Simulation summary

When CdZn2O3 (P3m1) is calculated with MACE-MPA-0 (machine-learned potential), the energy of formation is -1.4 eV/atom. When cubic CoPt (Pm3̄m) is calculated with LAK, the density of states within about 0.2 eV of the Fermi level is 0.743 states/eV per atom, the mean Fermi velocity is 4.535 10⁵ m/s, the spin polarisation near the Fermi level is -68.23 % and the largest spin moment on one atom is 2.310 μB. Experimentally, CoPt (P4/mmm) has an ordered moment of 1.7 μB (for Co, on a powder).